First-principles data

crystal  symmetry  system  method  remark  result  measured
Al5As3Sb2(11-20) surface  R3m  8.3 Å thick layer  PET-MAD-S 1.6 (machine-learned potential)  -  surface energy σ 0.69 J/m2  -
Ti2Ta2Ru3Cu  R3m  -  rev-vdW-DF2  -  electronic density of states near the Fermi level (within about 0.4 eV) 0.774 states/eV per atom  -
Hf3Co2Zn3  P-62m  -  PBEsol  -  single-crystal elastic constant C33 178.2 GPa; single-crystal elastic constant C44 67.47 GPa; polycrystalline Poisson's ratio ν (Hill average) 0.340; polycrystalline longitudinal sound velocity 4.276 km/s; shear sound speed (polycrystalline) 2.103 km/s; elastic Debye temperature θ_D 280.6 K  -
PdCu4In  F-43m  neutral H interstitial, 24-atom cell  HISS  -  electronic density of states near the Fermi level (within about 0.4 eV) 0.228 states/eV per atom  -
Ti2TaRu3(010) surface  Cmmm  6.5 Å thick layer  PBEsol  -  calculated electronic band gap 0.00 eV  -
In7GaSe5S3  -  sheet  r2SCAN  doubtful  CBM depth below vacuum 4.24 eV  -
Sc2InS  R-3m  bromine atom occupying a sulfur lattice site, site fraction 1/7  GAM  -  electronic density of states near the Fermi level (within about 0.4 eV) 0.495 states/eV per atom  -
NbCoAl  I4mm  W substituting for Nb, 1 in 9  PBEsol  -  electronic density of states near the Fermi level (within about 0.4 eV) 0.807 states/eV per atom; spin polarization near the Fermi level -0.34 %; net spin magnetisation per cell 0.240 μ_B; max. atomic spin moment m_s 0.030 μ_B  -
LiAlSi2O6  C222  neutral aluminum self-interstitial, supercell size: 40 atoms  HSE06  -  calculated widest band gap in the vicinity of the Fermi level 2.979 eV; calculated HOMO-LUMO energy gap ΔE_HL 1.688 eV; net spin magnetisation per cell 1 μ_B; max. atomic spin moment m_s 0.059 μ_B  -
MgLaPd2  R-3m  neutral lanthanum vacancy, supercell size: 64 atoms  r2SCAN+SOC  -  electronic density of states near the Fermi level (within about 0.4 eV) 0.431 states/eV per atom  -
WRu2Si  -  thin (110)-oriented layer, thickness: approx. 8 Å, indexing: ordered cell  r2SCAN  -  calculated electronic band gap 0.00 eV  -
La2Co2GeSi  P4mm  neutral germanium self-interstitial, vs. pure elements, 24 atoms/cell  r2SCAN  doubtful  energy of formation 1.28 eV  -
LaPd6Sb  P4/mmm  -  MS1  -  electronic density of states near the Fermi level (within about 0.4 eV) 0.377 states/eV per atom  -
GaSe  -  S substituting for Se (site 1 of 3) in a sheet, 1 in 18  PET-OMat-S (machine-learned potential)  -  ΔE_sub -0.08 eV  -
YGe  I41/amd  (001) surface, 21.3 Å film  r2SCAN  -  calculated electronic band gap 0.00 eV  bulk YGe (Cmcm): band gap 0 eV (metallic, no gap)
Sn2GeSi3N8  R3m  neutral tin vacancy (4-fold site), supercell size: 28 atoms  PBEsol  -  calculated HOMO-LUMO energy gap ΔE_HL 0.000 eV  -
Nb5Si3 (pentaniobium trisilicide)  P63/mcm  indium atom occupying a silicon lattice site, site fraction 1/12  r2SCAN-L  doubtful: the average over energy may be far from the value at the Fermi level itself, and can even change the other way  electronic density of states near the Fermi level (within about 0.4 eV) 0.602 states/eV per atom  -
PtCuZn3(001) surface  C2/c  4.3 Å thick layer  r2SCAN  doubtful  electronic density of states near the Fermi level (within about 0.2 eV) 0.356 states/eV per atom  -
normal spinel magnesium aluminate  -  nickel atom occupying a magnesium lattice site, site fraction 1/8  PBEsol  -  net spin magnetisation per cell 2 μ_B; max. atomic spin moment m_s 1.521 μ_B  -
Nb2V2CN3  P3m1  -  HSE06  doubtful: it includes the strain energy of another functional's geometry  formation energy -0.98 eV/atom  -
Pb2HgO2Cl2(110) surface  C2/m  7.3 Å thick layer  LDA  doubtful: it includes the strain energy of another functional's geometry  surface energy σ 0.59 J/m2  -
LaMnO3 (lanthanum manganite)  Pnma  -  WC  -  max. atomic spin moment m_s 3.547 μ_B  ordered moment 3.7 μB (orthorhombic, for Mn, 4.2 K)
SrMgHfPt2(100) surface  I-4m2  4.3 Å thick layer  HSE06  doubtful  electronic density of states near the Fermi level (within about 0.2 eV) 0.749 states/eV per atom  -
Ca2Rh3AlSi4  P-4m2  neutral Ca interstitial, 30-atom cell, from the pure elements  r2SCAN+SOC  doubtful: it includes the strain energy of another functional's geometry  energy of formation 3.02 eV  -
Ga5P3As2  Imm2  neutral phosphorus vacancy (site 2 of 2), supercell size: 50 atoms  HSE06  -  calculated widest band gap in the vicinity of the Fermi level 0.480 eV; calculated HOMO-LUMO energy gap ΔE_HL 0.403 eV; net spin magnetisation per cell 1 μ_B; max. atomic spin moment m_s 0.185 μ_B  undoped GaAs0.4P0.6 (alloy, F-43m): band gap 2.1 eV (300 K)
Cd2HgS2Se  Imm2  -  mBEEF  -  electron effective mass m* 0.10 m_0  -
GeSi11C2  Cm  nitrogen atom occupying a carbon lattice site (site 1 of 2), site fraction 1/6  mBEEF  -  electronic density of states near the Fermi level (within about 0.4 eV) 0.065 states/eV per atom  -
Pd2Cd3In3  Amm2  -  r2SCAN  -  electronic density of states near the Fermi level (within about 0.4 eV) 0.298 states/eV per atom  -
KRbPt2F12  R-3m  -  BLYP  doubtful: it includes the strain energy of another functional's geometry  formation energy -1.85 eV/atom  -
VCo3  Pm-3m  Nb substituting for V, 1 in 8  r2SCAN+SOC  -  electronic density of states near the Fermi level (within about 0.4 eV) 0.805 states/eV per atom  -
YSc2N3(100) surface  Pmmn  8.1 Å thick layer  r2SCAN+SOC  doubtful: it includes the strain energy of another functional's geometry  surface energy σ 2.78 J/m2  -
Cs4CuNi3As4  P1  -  r2SCAN  -  formation energy -0.43 eV/atom  -